Crystal & Symmetry & System & Functional & Remark & Result & measured \\
\hline
PdPtNi4B2 & Amm2 & -0.8% biaxial strain in the (001) plane & r2SCAN+rVV10 & - & average volume per atom 10 Å³ per atom & - \\
CaCr2O5 & P21/m & - & DFT-r2SCAN & not the ground state; doubtful: this method may have relaxed the cell to another structure than the given one & largest local spin magnetic moment μ_spin 1.888 Bohr magnetons & - \\
UAu2Sn & R-3m & uniaxial strain ε = +1.5% along [1-100] & DFT-PBEsol & - & average volume per atom 21 Å³ per atom & unstrained UAu2Sn (Fm-3m): volume 21.10 Å³/atom (diffraction) \\
Pd2Pb3 & P63/mmc & - & DFT-HSE06 & without LO-TO splitting & ω_max(Γ) 157 cm^-1 & - \\